First-principles data

Formula	Space group	Case	Functional	Remark	Result	lab value
PtNiGeSi	P2<sub>1</sub>/m	(010) face, 7.1 Å film	DFT (r2SCAN)	-	E<sub>vac</sub> − E<sub>F</sub> 4.8 eV	-
shcherbinaite (V<sub>2</sub>O<sub>5</sub>)	-	(010) face, 17.3 Å film	DFT (PBE)	doubtful: it includes the strain energy of another functional's geometry	specific surface energy 0.5 J m⁻²	-
CrCS	Pmn2<sub>1</sub>	(100) face, 5.8 Å film	DFT (PBE)	doubtful: it includes the strain energy of another functional's geometry	specific surface energy 0.5 J m⁻²	-
Sc<sub>2</sub>VN<sub>3</sub>	P-3m1	(10-10) face, 10.5 Å film	DFT (LDA)	-	mean nearest-neighbour distance 2.031 Å; extent of the slab's atomic coordinates along the surface normal 9.386 Å; shortest interatomic distance 1.830 Å	-
Y<sub>2</sub>ScAlO<sub>6</sub>	R-3	(11-20) face, 10.9 Å film	MACE-MPA-0 (machine-learned potential)	-	specific surface energy 1.0 J m⁻²	-
Al<sub>2</sub>PBi	R-3m	under -1.2% of biaxial strain in the (0001) plane	LDA (VWN)	-	density of states N(E) averaged over approximately E<sub>F</sub> ± 0.4 eV 0.384 states/eV per atom	-
GeSn<sub>2</sub>N<sub>4</sub>	P2<sub>1</sub>/m	(010) face, 8.3 Å film	hybrid DFT (HSE06)	-	ionization potential 6.3 eV	-
C11b Cr<sub>2</sub>Al	I4/mmm	(110) face, 8.3 Å film	DFT (PBEsol)	doubtful	density of states N(E) averaged over approximately E<sub>F</sub> ± 0.2 eV 0.730 states/eV per atom	-
TiTaC	Imma	neutral Ta self-interstitial (Ta<sub>i</sub>), 24-atom cell	PBE+rVV10L	-	density of states N(E) averaged over approximately E<sub>F</sub> ± 0.4 eV 0.564 states/eV per atom	-
BiSbSTe<sub>2</sub>	Cm	-	PET-OMAD-S (machine-learned potential)	-	average volume per atom 30 Å³ per atom	-
Sr2ZrSnO6	Fm-3m	-	hybrid DFT (HSE06)	-	calculated bandgap energy 6.2 eV	-
V<sub>2</sub>NbTa<sub>2</sub>C<sub>5</sub>	Immm	(001) face, 15.3 Å film	revPBE	-	density of states N(E) averaged over approximately E<sub>F</sub> ± 0.2 eV 0.529 states/eV per atom	-
LaIrSi<sub>3</sub>	I4mm	neutral Si monovacancy (V<sub>Si</sub>) (5-fold site), 45-atom cell, from the pure elements	DFT (PBEsol)	-	formation energy 2.2 eV	-
monoclinic WP<sub>2</sub>	-	(100) face, 11.1 Å film	PW91	-	E<sub>vac</sub> − E<sub>F</sub> 4.6 eV	-
LaBiPb<sub>2</sub>	P4/mmm	-	MACE-MPA-0 (machine-learned potential)	-	formation enthalpy -0.5 eV per atom	-
ordered Sn<sub>0.125</sub>Ge<sub>0.125</sub>Si<sub>0.75</sub>	R3m	neutral Sn monovacancy (V<sub>Sn</sub>), 32-atom cell, from the pure elements	DFT (PBE)	doubtful	formation energy 3.0 eV	-
L12 Pd<sub>3</sub>Fe	-	-	DFT (PBE)	-	density of states N(E) averaged over approximately E<sub>F</sub> ± 0.4 eV 1.029 states/eV per atom; spin polarization near the Fermi level -46.17 %; largest local spin magnetic moment μ<sub>spin</sub> 3.264 μ_B	ordered moment 3 μB (for Fe, a preliminary value, reduced to 0 K, by neutron diffraction, on an ordered as-cast sample)
Rb<sub>2</sub>SnBr<sub>2</sub>Cl<sub>4</sub>	I4/mmm	-	DFT (PBEsol)	-	formation enthalpy -1.5 eV per atom	-
TiNbCo<sub>4</sub>	F-43m	neutral Ti monovacancy (V<sub>Ti</sub>), 24-atom cell	DFT (PBE)	doubtful	total spin magnetic moment of the cell 2.797 μ_B	-
ThCoSi<sub>3</sub>	I4mm	(100) face, 6.2 Å film	SevenNet-l3i5 (machine-learned potential)	-	specific surface energy 1.2 J m⁻²	-
CrMnTe<sub>2</sub>	P-3m1	(11-20) face, 4.2 Å film	DFT (PBE)	-	density of states N(E) averaged over approximately E<sub>F</sub> ± 0.2 eV 0.897 states/eV per atom; spin polarization near the Fermi level 19.79 %; largest local spin magnetic moment μ<sub>spin</sub> 3.987 μ_B	-
8H-ZnS	-	Se at the S position (Se<sub>S</sub>) (site 2 of 4), 1 in 24	DFT (PBE)	-	a-axis lattice constant 3.854 Å; c-axis length 25.20 Å; ⟨d⟩ from the doped site to its 4 NNs 2.447 Å; per-atom volume change ΔV/V<sub>0</sub> 0.651 %	-
Pt3Cd	Pm-3m	-	PET-OMat-S (machine-learned potential)	-	average volume per atom 16 Å³ per atom	-
CoAl	R-3m	(11-20) face, 6.8 Å film	DFT (PBEsol)	-	density of states N(E) averaged over approximately E<sub>F</sub> ± 0.2 eV 1.057 states/eV per atom; spin polarization near the Fermi level -42.69 %; largest local spin magnetic moment μ<sub>spin</sub> 1.072 μ_B	-